DFT results

[r²SCAN+D3(BJ)] BaSr₃Mg₂As₂P₂ (Cm): me* = 0.43 m_e
[DFT-HSE06] brookite TiO₂ (Pbca), +1.6% uniaxial strain along [001]: computed min. direct gap = 3.894 eV; vs expt.: unstrained TiO2 (brookite, Pbca): band gap = 3.0 eV
[DFT-PBEsol] Pd (Fm-3m), +1.5% biaxial strain in the (111) plane, other dimensions held: ρ(300 K) = 9 uOhm cm; vs expt.: unstrained Pd (fcc, Fm-3m): resistivity = 10.8 μΩ cm (273 K)
[DFT-HSE06] Ba₂Ca₃Ge (R3̄m): GH = 6.40 GPa, Young's modulus (Voigt–Reuss–Hill average) = 17.10 GPa, elastic stiffness constant C11 = 25.14 GPa, elastic stiffness constant C12 = 15.81 GPa, elastic stiffness constant C13 = 10.23 GPa, elastic stiffness constant C33 = 33.39 GPa
[DFT-r2SCAN] CsYHgBr6 (P312) (remark: doubtful): harmonic mean of the directional hole effective masses = 4.507 m_e
[DFT-r2SCAN] NaAg2GaCl6 (R3): me* = 0.43 m_e
[DFT (LDA)] Cd₃Zn₃S₂Te₄ (P3m1), +2.25% shear strain between [1-100] and [0001]: strain energy = 0.660 meV/atom, shear component of the stress tensor = 0.348 GPa
[PET-OMat-S (machine-learned potential)] SnGe (P3m1), at 4.5 GPa (remark: without LO-TO splitting): ω_max(Γ) = 247 cm-1
[DFT-HSE06] Ba₂ZnWO₆ (Fm3̄m): computed band gap = 4.6 eV
[DFT-r2SCAN] Ag2CuGeS4 (I-4), on the lattice of Ag2CuSiS4: N(E) within ~0.2 eV of EF = 0.700 states/eV per atom
[DFT-PBEsol] Ba₄Po₃S (Pm3̄m): elastic stiffness constant C44 = 11.11 GPa, Poisson's ratio from the Hill-averaged bulk and shear moduli = 0.263, polycrystalline longitudinal sound velocity = 3.017 km s⁻¹, vt (polycrystal) = 1.711 km s⁻¹, Debye temperature ΘD from the average sound velocity = 163.5 K
[DFT (LDA)] Hf₂Ru (P4/mmm): N(E) within ~0.4 eV of EF = 0.736 states/eV per atom
[vdW-DF2] BaRaCaSeO₆ (F4̄3m) (remark: doubtful): harmonic mean of the directional hole effective masses = 1.915 m_e
[DFT-HSE06] Ba₄AsBiO (I4mm): computed band gap = 1.2 eV
[DFT-HSE06] PtSe₂ (Fd3̄m): computed min. direct gap = 1.610 eV
[DFT-PBEsol] MgHg₂BeTe₄ (P4̄m2): me* = 0.07 m_e
[PET-OMat-S (machine-learned potential)] Sr₄SiGeO₈ (F222), +2.25% shear strain between [100] and [001]: lowest zone-center optical phonon frequency (negative if imaginary) = 72.41 cm-1
[DFT-HSE06] Cu2IrAg (Pmmm) (remark: doubtful: it includes the strain energy of another functional's geometry): ΔHf = 0.2 eV/atom
[TM] TaTi3 (I4/mmm): volume = 17 Å3/atom
[DFT-PBEsol] Mg₂HgZnTe₃Se (Pm) (remark: doubtful): mean high-frequency relative permittivity = 8.249, long-wavelength refractive index n∞ averaged over polarisation directions = 2.872
[vdW-DF] MnFeZn₄ (P4/mmm), +1.6% uniaxial strain along [100], other dimensions held: total magnetic moment per atom = 0.9 μB/atom
[optB88-vdW] Sc₂NbVSi₂ (P4̄m2) (remark: doubtful): total magnetic moment per atom = 0.1 μB/atom
[DFT-PBEsol] Nb₅Cr (Cmmm), at 15 GPa (remark: without LO-TO splitting): ω_max(Γ) = 275 cm-1
[r²SCAN+SOC] TaPd2 (Immm), -1.5% uniaxial strain along [001]: volume = 15 Å3/atom; vs expt.: unstrained TaPd2 (Immm): volume = 15.36 Å³/atom (diffraction)
[DFT-r2SCAN] MgPt₂Ga (I4/mmm): N(E) within ~0.2 eV of EF = 0.200 states/eV per atom, Fermi velocity averaged over the Fermi surface = 11.46 10⁵ m/s, Drude ħω_p (rms average over x, y and z) = 7.041 eV, unscreened plasma energy in the basal plane = 5.431 eV, Drude plasma energy ħω_p along the c axis = 9.473 eV, orientationally averaged ρλ figure of merit = 12.08 10⁻¹⁶ Ω m²
[DFT-PBEsol] Nb4VCrC2N4 (Cm), -3% biaxial strain in the (100) plane: volume = 10 Å3/atom
[PET-MAD-S 1.6 (machine-learned potential)] CsTlHfF6 (P312): volume = 23 Å3/atom
[DFT-HSE06] Li₅AlO₄ (P2/m): computed band gap = 7.0 eV
[PET-MAD-S 1.6 (machine-learned potential)] ScMoC₂ (P6₃/mmc): GH = 146.8 GPa, Young's modulus (Voigt–Reuss–Hill average) = 367.2 GPa, elastic stiffness constant C11 = 437.8 GPa, elastic stiffness constant C12 = 168.3 GPa, elastic stiffness constant C13 = 145.9 GPa, elastic stiffness constant C33 = 415.2 GPa
[MACE-MPA-0 (machine-learned potential)] LaAuO2 (R-3m), +1.5% biaxial strain in the (0001) plane (remark: without LO-TO splitting): ω_max(Γ) = 585 cm-1
[DFT-PBEsol] Ga₇As₅Sb₂ (I4̄m2): volume = 24 Å3/atom
[revTPSS] BaPbF₂Br₂ (P4mm) (remark: doubtful: it includes the strain energy of another functional's geometry): ΔHf = -2.5 eV/atom